| Crystal | Symmetry | Case | Theory | Remark | Result | experimental value |
|---|---|---|---|---|---|---|
| titanium diantimonide | I4/mcm | Ge incorporated on the Sb sublattice, 1/16 substitution | PBE | doubtful: it includes the strain energy of another functional's geometry | energy of substitution 0.26 eV | - |
| Ag2AuIn | F222 | - | LDA | doubtful: it includes the strain energy of another functional's geometry | energy of mixing ΔE_mix (reference states: Au3In and Ag3In, both in space group I4/mmm) -32.19 meV per atom | - |
| W2NiCuAl4 | P4/mmm | - | PBEsol | - | elastic tensor component C33 211.2 GPa; elastic tensor component C44 71.36 GPa; ν_VRH 0.338 | - |
| tetragonal PbTiO3 | P4mm | neutral Ti-on-Pb antisite, 30-atom cell, from the pure elements | MACE-MPA-0+D3(BJ) (machine-learned potential) | - | energy of formation -1.71 eV | - |
| SnSTe | P3m1 | - | r2SCAN+D3(BJ) | - | electronic density of states near the Fermi level (within about 0.2 eV) 0.251 states/eV per atom | - |
| M'-type yttrium tantalate | - | (010) facet, 16.6 Å thick layer | HSE06@PBE | - | computed band gap 5.98 eV | YTaO4 (P2/c): optical gap = 5.1 eV (at an unstated temperature, from absorption and luminescence, on a powder) |
| rock-salt hafnium carbide | Fm-3m | - | RPBE | - | electronic density of states near the Fermi level (within about 0.2 eV) 0.141 states/eV per atom | - |
| ordered In0.75Ga0.25As0.5Sb0.5 | Cm | (010) facet, 6.6 Å thick layer | optB88-vdW | - | conduction band minimum below the vacuum level 4.42 eV | - |
| ordered NbAs0.5P0.5 | Imm2 | - | PBEsol | - | shear modulus (VRH average) 108.0 GPa; Hill-averaged Young's modulus 272.4 GPa | - |
| Mg2ZnO3 | P-6m2 | Cu incorporated on the Mg sublattice (site 2 of 3), doped with 25% copper | LDA | - | net spin magnetisation per cell 1 μ_B; largest atomic spin magnetic moment 0.596 μ_B | - |
| Ga2AlPSb2 | P3m1 | neutral Sb vacancy (next to 4 Ga), 24-atom cell, from the pure elements | PET-OMat-S (machine-learned potential) | - | energy of formation 2.37 eV | - |
| Hf2TiIrSi4 | Pm | Zr incorporated on the Hf sublattice (site 1 of 2), doped with 25% zirconium | vdW-DF2 | - | electronic density of states near the Fermi level (within about 0.4 eV) 0.483 states/eV per atom | - |
| HgZn2S3 | P63mc | neutral Hg-on-S antisite (next to 4 Zn), 36-atom cell | LDA | - | computed widest gap in the density of states around EF 0.752 eV; computed energy of the lowest unoccupied state relative to the highest occupied state 0.000 eV | - |
| ordered AlP0.5As0.25Sb0.25 | Pm | - | PBEsol | - | E_f -0.36 eV atom⁻¹ | - |
| NbW | Cmmm | (010) facet, 6.7 Å thick layer | WC | doubtful: it includes the strain energy of another functional's geometry | E_surf 2.99 J/m² | - |
| BaThTe4 | C2/m | - | r2SCAN | - | electronic density of states near the Fermi level (within about 0.4 eV) 0.107 states/eV per atom | - |
| In3AlPAs3 | P3m1 | - | PBEsol | - | length of lattice vector a 4.181 Å; c 13.74 Å | - |
| Ni2PI | Cm | (010) surface, 3.7 Å film | LDA | - | electronic density of states near the Fermi level (within about 0.2 eV) 0.443 states/eV per atom | - |
| Ni3Ga4 | C2/m | (001) facet, 4.6 Å thick layer | r2SCAN+rVV10 | - | work function φ 4.55 eV | - |
| Al3PSb2 | Cm | Hg substituting for Al (next to 2 P and 2 Sb), 1 in 15 | r2SCAN | doubtful: it includes the strain energy of another functional's geometry | energy of substitution 1.49 eV | - |
| BaCdSbF | P4/nmm | (100) facet, 6.8 Å thick layer | PET-OMat-S (machine-learned potential) | - | E_surf 0.45 J/m² | - |
| Cu2WP2Cl2 | Fmm2 | two-dimensional crystal, 4-layer-thick film | rev-vdW-DF2 | - | computed band gap 0.00 eV | - |
| calcium cyanamide | R-3m | neutral Cu interstitial defect, relative to the pure elements, supercell of 52 atoms | LDA | - | energy of formation 3.43 eV | - |
| Hf3Se5S | P31m | - | HSE06 | doubtful: it includes the strain energy of another functional's geometry | energy of mixing ΔE_mix (reference states: HfSe2 and HfS2, both in space group P-3m1) 0.412 meV per atom | - |